Simulation summary

[AM05] diamond cubic Si (Fd-3m): volume per atom = 20.1 Å^3/atom [observed: volume 20.02 Å³/atom (298 K, diffraction)]
[LDA] zinc-blende SiGe (F-43m): volume per atom = 20.8 Å^3/atom